Compound	Space group	System	Functional	Remark	Result	expt.
h-ScN	P63/mmc	started as wurtzite	DFT (r2SCAN)	-	computed E_g 0.85 eV	ScN (rock salt, Fm-3m): band gap 1.2 eV (ARPES)
Ga2AlAs3	Imm2	-1.6% biaxial strain in the (001) plane	CHGNet 0.3.0 (machine-learned potential)	-	lowest zone-center optical phonon frequency (negative if imaginary) -54.29 cm⁻¹	-
In2AlP3	I-4m2	-	PET-MAD-S 1.6 (machine-learned potential)	-	formation energy -0.48 eV atom⁻¹	-
ZrSn2PtSe8	C2/m	-	DFT (PBEsol)	-	formation energy -0.55 eV atom⁻¹	-
TaW2MoSe8	Pmm2	-	PET-OMat-S (machine-learned potential)	doubtful: it includes the strain energy of another functional's geometry	formation energy -0.63 eV atom⁻¹	-
TaWCrAsP2	Cm	-	MACE-MPA-0 (machine-learned potential)	-	formation energy -0.39 eV atom⁻¹	-
CeGa3B3	R3m	-	MACE-MPA-0 (machine-learned potential)	-	lowest zone-center optical phonon frequency (negative if imaginary) -43.69 cm⁻¹	-
Tl2CO3	C2/m	+4.5% biaxial strain in the (010) plane	AM05	-	computed minimum direct band gap 2.222 eV	-
InGaO3	R-3	+1% biaxial strain in the (0001) plane	DFT (PBE)	-	a-axis length 5.351 Å; cell parameter along the c axis 14.19 Å; ρ 6.588 g/cm^3; average distance from each atom to its closest neighbor 2.021 Å; minimum first-shell coordination distance d_min of O 1.991 Å; longest O–neighbour distance in the first coordination sphere 2.311 Å	-
MnFe6Ni	P4/mmm	-	DFT (PBE)	-	mean atomic volume 11.6 Å³/atom	-
RbAgCuBr4	P4_2/mmc	-	DFT (PBEsol)	-	density of states within about 0.4 eV of the Fermi energy 0.198 states/eV per atom	-
fluorite-type cobalt disilicide	-	+2.4% biaxial strain in the (001) plane	GFN1-xTB (tight binding)	-	lowest zone-center optical phonon frequency (negative if imaginary) 266.0 cm⁻¹	-
platinum(IV) sulfide	P-3m1	+1% biaxial strain in the (0001) plane	r2SCAN+rVV10	doubtful: it relaxed to a cell whose proportions differ from the given one's by over 8%	E(ε) − E(0) 2.527 meV atom⁻¹; half-trace of the in-plane stress tensor (compression negative) 2.146 GPa	-
Ga3Li	Pm-3m	-2.4% biaxial strain in the (111) plane	DFT (LDA)	doubtful	mean Fermi velocity ⟨v_F⟩ 12.57 10⁵ m/s	-
Sc2AuZnGe2	Pmm2	-	MACE-MPA-0 (machine-learned potential)	-	mean atomic volume 18.4 Å³/atom	-
YNi2Si2	I4/mmm	+0.8% uniaxial strain along [100]	DFT (LDA)	-	density of states within about 0.2 eV of the Fermi energy 0.602 states/eV per atom	-